Calculated properties

Task: estimate the SOGGA11 result for tetragonal CaTiO3 (space group I4/mcm).
Answer: directional harmonic mean hole mass ⟨1/m$_{h}$*⟩⁻¹ 1.930 m_e

Q: What does LC-ωPBE give for Cs$_{2}$PtSb$_{2}$ (space group Cmcm)?
A: The calculated E$_{g}$ is 5.3 eV.

Q: What does HSE give for KBaAs (space group P$\bar{6}$2m) (on the lattice of KBaSb)?
A: The m$_{e}$* is 0.14 m_e.

Task: estimate the v2-sregTM result for NaRuFeP2 (space group F222) (I-4m2 order).
Answer: density of states N(E) averaged over approximately E$_{F}$ ± 0.4 eV 0.551 states/eV per atom

Q: What does SevenNet-l3i5+D3(BJ) (machine-learned potential) give for SrCd$_{2}$Br$_{6}$ (space group C2/m)?
A: The lowest zone-center optical phonon frequency (negative if imaginary) is 21.78 cm-1.

Q: What does PET-OMat-S (machine-learned potential) give for Zr$_{4}$Si$_{5}$Ge$_{3}$ (space group Cm)?
A: The formation enthalpy is -0.6 eV/atom.

Q: What does GGA-PBEsol give for rhombohedral CoLa$_{2}$MnO$_{6}$ (remark: without LO-TO splitting)?
A: The highest Γ-point phonon frequency is 611 cm-1.
Measurements on CoLa2MnO6 (P21/c) find a highest zone-centre phonon of 646 cm⁻¹ (polycrystal, 300 K, Raman).

Task: estimate the GGA-PBEsol result for LaYSbBi (space group R3m).
Answer: formation enthalpy -1.1 eV/atom

Q: What does r²SCAN give for K$_{2}$Li$_{2}$HfSe$_{4}$ (space group C2/m)?
A: The formation enthalpy is -1.5 eV/atom.

Q: What does TM give for Mo$_{3}$S$_{3}$SeTe$_{2}$ (space group Cm)?
A: The m$_{e}$* is 0.76 m_e.

Q: What does rev-vdW-DF2 give for Sn$_{3}$SeTe$_{2}$ (space group P$\bar{3}$m1)?
A: The atomic volume is 31 A^3/atom.

Task: estimate the HSE result for Sc$_{3}$Ir$_{2}$Ag$_{3}$ (space group P$\bar{6}$2m).
Answer: bulk elastic modulus 109 GPa

Q: What does r²SCAN give for cubic Laves phase ScNi$_{2}$?
A: The lattice constant a is 6.848 Å, the theoretical density is 6.715 g cm⁻³ and the average nearest-neighbor distance is 2.560 Å.
As measured, it has a = 6.906 Å (diffraction).

Q: What does HSE give for Ba$_{2}$ZnBi$_{2}$ (space group Ibam) (+2.4% uniaxial strain along [010])?
A: The atomic volume is 39 A^3/atom.
Experimentally, unstrained Ba2ZnBi2 (Ibam) has a volume of 36.96 Å³/atom (200 K, diffraction).

Q: What does DFT-LDA give for KIrAu$_{3}$C$_{6}$N$_{6}$ (space group P312) (remark: doubtful: it includes the strain energy of another functional's geometry)?
A: The formation enthalpy is 0.3 eV/atom.

Q: What does MACE-MPA-0 (machine-learned potential) give for Rh3Zn2 (space group R-3m)?
A: The atomic volume is 14 A^3/atom.

Task: estimate the HSE06+D3(BJ) result for C$_{4}$H$_{2}$N$_{10}$O$_{7}$ (space group Pc) (at 3 GPa) (remark: doubtful: the cell isn't fully relaxed).
Answer: calculated minimum direct band gap 3.468 eV and directional harmonic mean hole mass ⟨1/m$_{h}$*⟩⁻¹ 2.700 m_e

Task: estimate the r2SCAN+rVV10 result for cubic perovskite SrFeO$_{3}$.
Answer: net magnetic moment μ 0.8 μB/atom
Measurements on it find a saturation moment per atom of 0.7 μB (in a saturating field, 4 K, pulsed-field magnetization along [111]).

Q: What does GGA-PBEsol give for Rh$_{5}$Ni$_{3}$ (space group I$\bar{4}$m2)?
A: The theoretical density is 11.47 g cm⁻³, the average nearest-neighbor distance is 2.587 Å, the lattice constant a is 3.676 Å, the unit-cell parameter c is 14.80 Å and the mean bond length between the Rh site and its 12 nearest neighbours is 2.607 Å.

Task: estimate the SCAN result for CaLu$_{2}$O$_{4}$ (space group Fd$\bar{3}$m).
Answer: atomic volume 15 A^3/atom
Experiment gives CaLu2O4 (Pnma) a volume of 13.29 Å³/atom (diffraction).

Task: estimate the PET-OMAD-S (machine-learned potential) result for CaZnSi (space group P6$_{3}$/mmc) (-2.25% biaxial strain in the (0001) plane).
Answer: atomic volume 20 A^3/atom

Task: estimate the SevenNet-l3i5 (machine-learned potential) result for SrLaAg$_{2}$Si$_{2}$ (space group Pmma) (remark: doubtful: it relaxed to a cell whose proportions differ from the given one's by over 8%).
Answer: Hill shear modulus 26.62 GPa, Hill-averaged Young's modulus 70.05 GPa, Hill-averaged Poisson ratio 0.316, speed of sound (longitudinal, polycrystalline) 4.178 km/s, S-wave velocity of the polycrystalline material 2.167 km/s and Θ$_{D}$ (elastic) 249.2 K

Task: estimate the MACE-MPA-0 (machine-learned potential) result for Co$_{5}$Pd (space group P$\bar{3}$m1).
Answer: Hill shear modulus 94.19 GPa, Hill-averaged Young's modulus 241.9 GPa, single-crystal elastic constant C11 336.7 GPa, single-crystal elastic constant C12 132.2 GPa, single-crystal elastic constant C13 95.26 GPa and single-crystal elastic constant C33 361.0 GPa

Task: estimate the HISS result for MgCd4S4Te (space group R3m) (+1.2% uniaxial strain along [0001]).
Answer: calculated minimum direct band gap 1.118 eV, strain energy per atom 0.840 meV/atom and longitudinal stress in uniaxial tension (+) or compression (−) 0.864 GPa

Q: What does PBEsol+U give for LaCuOSe (space group P4/nmm)?
A: The directional harmonic mean hole mass ⟨1/m$_{h}$*⟩⁻¹ is 0.519 m_e.
Measurements on LaCuOSe (P4/nmm) find a hole mass of 1.6 m_e (1.7e+21 carriers per cm³, 298 K, Mg-doped, degenerate p-type, epitaxial film, free-carrier absorption).

Q: What does GGA-PBEsol give for Mg$_{2}$Cd$_{4}$Se$_{2}$S$_{3}$Te (space group Cm) (+3.6% shear strain between [100] and [010])?
A: The m$_{e}$* is 0.12 m_e.

Q: What does HSE06+D3 give for CSe$_{2}$ (space group P4$_{2}$/mnm) (at 6 GPa)?
A: The calculated E$_{g}$ is 1.6 eV.

Task: estimate the HSE result for Pd$_{3}$IrGe$_{4}$ (space group C2/m).
Answer: density of states N(E) averaged over approximately E$_{F}$ ± 0.2 eV 0.259 states/eV per atom

Q: What does DFT-LDA give for Cu$_{5}$AgP (space group P4/mmm) (+4.5% shear strain between [110] and [001])?
A: The density of states N(E) averaged over approximately E$_{F}$ ± 0.2 eV is 0.326 states/eV per atom, the strain energy per atom is 4.012 meV/atom and the tangential stress is 2.148 GPa.

Q: What does r²SCAN give for PdAgSn$_{4}$ (space group P4/mmm)?
A: The lattice constant a is 4.628 Å, the unit-cell parameter c is 6.740 Å, the theoretical density is 7.927 g cm⁻³ and the average nearest-neighbor distance is 2.835 Å.

Task: estimate the GGA-PBEsol result for Hf$_{4}$Pt$_{4}$InGaSb$_{2}$ (space group I$\bar{4}$).
Answer: E$_{onset}$ (α = 10 μm⁻¹) 1.776 eV, reflectance R at λ = 589 nm 51.30 %, index of refraction n for 589 nm light 5.678, extinction coefficient at 589 nm 1.429, index of refraction n for 193 nm light 1.987 and extinction coefficient at 193 nm 2.689

Q: What does PET-OMat-S (machine-learned potential) give for Tl$_{2}$SeCl$_{4}$Br$_{2}$ (space group I4/mmm) (-3% biaxial strain in the (001) plane)?
A: The strain energy per atom is 4.010 meV/atom and the mean in-plane stress (negative in compression) is -0.764 GPa.